First-principles data

Crystal	Symmetry	Case	Method	Result	lab value
ordered Ta₀.₅Nb₀.₅SSe	-	2D form	PBE	work function 5.72 eV	-
VScSe₂Te₂	P6̄m2, #187	biaxial ε∥ = +2%, (0001) plane	LDA	total magnetic moment per atom 0.11 Bohr magnetons per atom	-
Sc4InN5	R-3m	-	PBEsol	effective mass of electrons 0.36 m₀	-
TaBiO₄	Cmmm, #65	-	PBE	volume per atom 14.5 Å³ per atom	TaBiO4 (Pnna): volume 13.72 Å³/atom (diffraction)
AlP	-	2D form	PBE	lowest ω_opt(Γ) (< 0 if imaginary) 52.62 cm⁻¹	-
Zr₂HfCN₂	P3m1, #156	-	PET-OMat-S (machine-learned potential)	elastic constant C44 158.5 GPa; Poisson's ratio (Hill) 0.241; longitudinal wave speed cL in a polycrystal 6.870 km/s; aggregate shear-wave velocity VS 4.014 km/s; Debye temperature from elastic wave velocities 574.1 K	-
Ni₇Co₂Fe₂Cr	P4̄m2, #115	-	PBEsol	total magnetic moment per atom 1.04 Bohr magnetons per atom	-
V₃ErLiO₈	P3m1, #156	-	PBE+U	formation enthalpy -2.77 eV atom⁻¹	-